Computed values

Within DFT-r2SCAN, AgLa₄NaO₈ [Cmmm, No. 65] (no spin) is found to have a cell volume per atom of 15.1 Å³ per atom. Cd₂HgSSe₂ [Cmc2₁, No. 36] was studied in r2SCAN+rVV10, where its cell volume per atom equals 27.4 Å³ per atom. In₄Zr₅ [I4/mmm, No. 139] was studied in DFT-r2SCAN, where its cell volume per atom equals 22.5 Å³ per atom. Within DFT-r2SCAN, OsPt₃ [R-3m, No. 166] is found to have a cell volume per atom of 14.9 Å³ per atom. Within DFT-r2SCAN, CuHfKSe₂Te [C2/m, No. 12] is found to have a cell volume per atom of 26.6 Å³ per atom. N₈Nb₃Zr₅ [Im-3m, No. 229] was studied in DFT-r2SCAN, where its cell volume per atom equals 11.5 Å³ per atom. IrGa [P213] was studied in DFT-r2SCAN, where its cell volume per atom equals 14.4 Å³ per atom. Measurements on IrGa (Pm-3m) find a volume of 13.55 Å³/atom (diffraction). Al₁₆In₁₅Sb₃₁TcTe [Cm, No. 8] was studied in r2SCAN+rVV10, where its cell volume per atom equals 31.5 Å³ per atom. Within r2SCAN+rVV10, Cd₃HgS₃Te [Cm, No. 8] is found to have a cell volume per atom of 27.3 Å³ per atom. Within DFT-r2SCAN, Tl2GeO3 [Pnma] is found to have a cell volume per atom of 18.8 Å³ per atom. cristobalite-type BAsO4 [I-4] was studied in r2SCAN+rVV10, where its cell volume per atom equals 11.2 Å³ per atom. In experiments on it, the volume is 11.26 Å³/atom (diffraction). Within r2SCAN+rVV10, AgPd₂Te₆ [R-3, No. 148] is found to have a cell volume per atom of 25.0 Å³ per atom. Within DFT-r2SCAN, B₁₂Li₃NaTi₄ [R-3m, No. 166] is found to have a cell volume per atom of 10.4 Å³ per atom. CuLu₃O₆ [P-1, No. 2] was studied in r2SCAN+U, where its cell volume per atom equals 12.2 Å³ per atom. Within DFT-r2SCAN, CuScSn [F-43m, No. 216] is found to have a cell volume per atom of 19.8 Å³ per atom. LiBaMg3Te4I [P213] was studied in r2SCAN+rVV10, where its cell volume per atom equals 34.6 Å³ per atom.